Computed values

Compound  Space group  Case  measured  Theory  Remark  Calculated energy gap [eV]
Hf2ZrSiO8  I-42m  -  -  DFT-PBEsol  -  4.19
Cs₃Bi₇Se₁₂  Cm  +2% uniaxial strain along [100]  -  DFT-PBEsol  -  0.57
NaCl-type BaO  -  -  band gap 3.8 eV  DFT-HSE06  -  3.35
Si₄CGe₃  Amm2  -  -  TPSS  -  0.00
Si₂N₂O  Cmc2₁  -  -  DFT (LDA)  -  5.69
ordered Mg₀.₅Cd₀.₂₅Zn₀.₂₅O  P4/mmm  -0.5% biaxial strain in the (100) plane  -  HSE06@PBE  -  1.60
MoNbSe₄  P6̄m2  -  -  vdW-DF-cx  -  0.00
rock salt CsBr  -  -1.5% biaxial strain in the (001) plane  unstrained CsBr (Pm-3m): band gap 7.5 eV (mean value)  GW (G0W0@LDA)  -  6.61
PbCaFeBiO₆  F4̄3m  on the lattice of PbCaFeNbO6  -  RPBE  -  0.00
K₂WO₄  Fd3̄m  -  -  DFT-r2SCAN  -  5.38
LaPtZnGa  R3m  -  -  DFT-PBE  -  0.00
SrSi2  P4132  +2.25% biaxial strain in the (001) plane  unstrained SrSi2 (P4332): band gap 0.04 eV (polycrystal, electrical transport)  DFT-PBEsol  -  0.00
YScSi₂O₇  C2  +2% biaxial strain in the (010) plane  -  GW (G0W0@PBEsol)  -  7.17
ordered Sc₀.₅Al₀.₅N  P3m1  -  -  DFT-PBEsol  -  3.22
LiAuAsCl  Pmmn  -  -  PBE+D4  -  0.00
Rb4HCl3  Imma  -  -  DFT-HSE06  -  4.55
Zn2SSe  P3m1  +4.5% biaxial strain in the (0001) plane  -  HSE06@PBE  -  2.35
CuAu-ordered GaP₀.₅As₀.₅  -  +1.6% biaxial strain in the (001) plane  unstrained GaP0.5As0.5 (alloy, F-43m): band gap 2.0 eV (300 K)  MS2  -  1.11
tetragonal PbVO₃  -  spins ferromagnetic  -  WC  -  0.00
NaBiF₂Br₂  P4mm  +2% biaxial strain in the (001) plane, other dimensions held  -  DFT-HSE06  -  2.54
Li₂S  Fm3̄m  on the lattice of Li2Se  -  GW (G0W0@PBE)  -  5.13
Zn2STe  P3m1  at 1.5 GPa  ZnS0.5Te0.5 (alloy) at ambient pressure: band gap 2.36 eV  WC  doubtful: the gap is so narrow that the bands may be crossed or inverted  0.13
ordered V₅Sn₁.₅Si₁.₅  P6̄2m  -1.2% biaxial strain in the (10-10) plane  -  DFT-PBEsol  -  0.00
CuPt-ordered Ga₀.₅Al₀.₅As  R3m  +3% uniaxial strain along [1-100]  -  HSE06@PBE  -  1.05
LiSbO₂  Pmma  +3% biaxial strain in the (001) plane  -  DFT (LDA)  doubtful: it relaxed to a cell whose proportions differ from the given one's by over 8%  0.89
WMo2ReSe8  Pmm2  -2% biaxial strain in the (010) plane  -  optB86b-vdW  -  0.00
Li3Sb  Fm-3m  -1.2% biaxial strain in the (111) plane  unstrained Li3Sb (β, Fm-3m): band gap 1.25 eV  B3LYP  -  1.68
Zn4S2SeTe  P1  P1 order with 58% unlike pairs  -  HSE03  -  1.59
In₃AsSb₂  I4/mmm  -4.5% biaxial strain in the (001) plane  -  DFT (LDA)  -  0.00
ordered Ge₀.₅Si₀.₅C  P6̄m2  -  -  DFT-HSE06  -  2.30
MgZnO2  Cm  at 6 GPa  MgZnO2 (alloy, P63mc): band gap 4.5 eV (film)  HSE06@PBE  -  3.87
orthorhombic SiP₂  Pbam  +1.5% shear strain between [010] and [001]  unstrained SiP2 (Pbam): optical gap 1.89 eV (300 K, optical absorption)  HSE06@PBE  -  1.85